Compound & Space group & Case & Theory & Remark & Result & experimental value \\
\hline
Mg$_{4}$SSe$_{4}$Zn & No. 1 & - & r²SCAN+rVV10 & - & mean atomic volume 24.5 Å³ per atom & - \\
full-Heusler AlCo$_{2}$Fe & - & Ru on the Co site, 12.5% Ru & HSE06 & doubtful: the cells may be in different spin or electronic states, so their differences needn't come from the stated change & density of states within about 0.4 eV of the Fermi energy 0.361 states/eV per atom; spin polarization ratio near the Fermi energy -37.18 %; net magnetic moment of the simulation cell (spin only) 21.92 μB; largest atomic spin magnetic moment 3.296 μB & - \\
Hf$_{4}$RhZr (110) surface & No. 123 & 9.1 Å film & r2SCAN & - & computed VBM–CBM gap 0.00 eV & - \\
Pt2Al & Fm-3m & Ir substituting for Pt, 1 in 16 & r2SCAN & - & lattice parameter a 5.771 Å; mean dopant–neighbour distance over the 4 closest atoms 2.476 Å; relative change in mean atomic volume -0.268 % & - \\
In4GaAsSb4 & Imm2 & (010) surface, 9.0 Å film & r2SCAN & - & conduction band minimum below the vacuum level 3.98 eV & - \\
IrTa$_{3}$Zr$_{2}$ & No. 194 & neutral vacancy on the Ta sublattice, 36-atom cell & PBEsol & - & density of states within about 0.4 eV of the Fermi energy 0.833 states/eV per atom & - \\
CaNb2Ir2 & I4/mmm & neutral Ca-on-Ir antisite, 25-atom cell, from the pure elements & PET-MAD-S 1.6 (machine-learned potential) & - & formation energy 4.61 eV & - \\
RuSbAs & P21/c & (010) surface, 9.6 Å film & PBEsol & - & workfunction 4.77 eV & - \\
Ca2Zn2SiGe & P-6m2 & neutral Ge vacancy, 24-atom cell & rMS-RPBEl & - & density of states within about 0.4 eV of the Fermi energy 0.332 states/eV per atom & - \\
CN$_{3}$Ta$_{4}$ & No. 187 & - & PBEsol & - & lowest ω$_{opt}$(Γ) (< 0 if imaginary) 99.09 1/cm & - \\
Pt$_{9}$SbY$_{2}$ & No. 123 & Ti on the Y site, 1 in 4 & SevenNet-l3i5 (machine-learned potential) & - & substitutional energy 0.41 eV & - \\
As$_{8}$GeSi$_{2}$SnZn$_{4}$ & No. 1 & - & AM05 & doubtful: it includes the strain energy of another functional's geometry & formation energy per atom -0.05 eV per atom & - \\
GaPtV & No. 63 & - & PBEsol & - & density of states within about 0.4 eV of the Fermi energy 0.877 states/eV per atom; largest atomic spin magnetic moment 1.253 μB & - \\
Cu3SbS4 & Pmn21 & Nb substituting for Sb, 1 in 4 & HSE06 & - & density of states within about 0.4 eV of the Fermi energy 0.014 states/eV per atom & - \\
LiNaSe$_{2}$Zn (010) surface & No. 12 & 8.1 Å film & r2SCAN & - & E$_{vac}$ − E$_{VBM}$ 5.04 eV & - \\
Br$_{3}$Cu$_{2}$HgI & No. 8 & neutral vacancy on the Br sublattice (site 1 of 2), 35-atom cell & HSE06 & doubtful: a missing or small moment may come from starting with too little spin, or none & computed largest energy gap near the Fermi level 1.750 eV; computed HOMO-LUMO gap 0.000 eV & - \\
Ti4CrAlC2 & P-6m2 & - & r2SCAN & - & mean atomic volume 13.7 Å³ per atom & - \\
Cd$_{8}$STe$_{7}$ & No. 38 & - & MN12-SX & - & computed largest energy gap near the Fermi level 1.266 eV; computed HOMO-LUMO gap 1.266 eV & - \\
La$_{2}$PdPt$_{3}$Sn$_{2}$ & No. 156 & - & r2SCAN & - & density of states within about 0.4 eV of the Fermi energy 0.565 states/eV per atom & - \\
CrF$_{6}$La (001) surface & No. 225 & 4.2 Å film & HSE06 & - & magnetic moment 0.38 Bohr magnetons per atom & - \\
ScAl5N6 & P31m & - & r2SCAN & - & electron band mass 1.05 m_0 & - \\
SSc$_{2}$ & No. 129 & - & v2-sregTM & - & density of states within about 0.4 eV of the Fermi energy 0.759 states/eV per atom & - \\
HOScSe & No. 11 & - & HSE06 & - & lattice parameter a 5.438 Å; b 3.745 Å; lattice constant c 6.164 Å; crystal density 4.077 g/cm³; mean distance to the closest neighbouring atom 1.697 Å; average distance between Sc and its 3 nearest neighbours 2.205 Å & - \\
MgS$_{4}$TeZn$_{4}$ (11$\bar{2}$0) surface & No. 160 & 3.9 Å film & HISS & - & computed VBM–CBM gap 4.23 eV & - \\
U$_{2}$W (100) surface & No. 139 & 5.1 Å film & HSE06 & - & density of states within about 0.2 eV of the Fermi energy 1.246 states/eV per atom & - \\
AlAs$_{7}$Ga$_{2}$In$_{4}$ & No. 8 & neutral Ga interstitial, 42-atom cell, from the pure elements & PBEsol & - & formation energy 1.93 eV & - \\
Hf$_{2}$Se$_{10}$SnZr$_{2}$ & No. 164 & neutral vacancy on the Se sublattice (site 3 of 5), 45-atom cell, from the pure elements & r²SCAN+D3(BJ) & - & formation energy 3.56 eV & - \\
Ga$_{5}$In$_{3}$Sb$_{8}$ & No. 115 & Zn on the In site (site 2 of 2), 1 in 6 & HSE06 & doubtful: it includes the strain energy of another functional's geometry & substitutional energy 0.49 eV & - \\
KNbO3 & R-3 & - & PBEsol & - & formation energy per atom -2.60 eV per atom & KNbO3 (orthorhombic perovskite, Amm2): formation enthalpy -1336 kJ/mol (powder, 298 K, oxide melt solution calorimetry with thermochemical cycle) \\
NpOS & P4/nmm & neutral O vacancy, 24-atom cell & PBEsol+SOC & - & density of states within about 0.4 eV of the Fermi energy 1.623 states/eV per atom; net magnetic moment of the simulation cell (spin only) 22.93 μB; largest atomic spin magnetic moment 2.910 μB; maximum magnitude of the site-projected orbital moment 2.521 μB & - \\
HfSiTi (001) surface & No. 129 & 14.5 Å film & HSEsol+SOC & - & computed VBM–CBM gap 0.00 eV & - \\
FePd$_{7}$ & No. 225 & neutral vacancy on the Pd sublattice (next to 2 Fe and 10 Pd), 32-atom cell, Fe-rich & PBEsol & - & formation energy 1.56 eV & - \\